{"compound": "Ba4Ir3O10", "space_group": "Cmce", "method": "r2SCAN", "volume [Å³ per atom]": 15, "experiment": "volume = 14.98 Å³/atom (diffraction)"}
{"compound": "Ag4TeO5", "space_group": "C2/c", "system": "neutral vacant oxygen site, O-rich conditions", "method": "r2SCAN", "formation energy [eV]": 1.4}
{"compound": "Ir2Si", "space_group": "Pnma", "system": "(001) surface plane", "method": "LDA", "surface energy [J/m²]": 2.5}
{"compound": "BaAuGa", "space_group": "P63/mmc", "system": "(0001) surface plane", "method": "r2SCAN", "surface energy [J/m²]": 0.7}
{"compound": "Gd3Pt4Zn4", "space_group": "Immm", "system": "(114) surface", "method": "r2SCAN", "surface energy [J/m²]": 1.2}
{"compound": "SmCo4B", "space_group": "P6/mmm", "method": "r2SCAN", "shear modulus [GPa]": 75, "Young's modulus [GPa]": 194}
{"compound": "BaPd5Si2", "space_group": "Immm", "system": "(001) surface plane", "method": "r2SCAN", "adsorption energy of whole H2S in r2SCAN [eV]": -0.82}
{"compound": "FeNi12Si3", "space_group": "P4/mmm", "method": "r2SCAN", "mean energy of a set of vacancies [eV]": 1.47}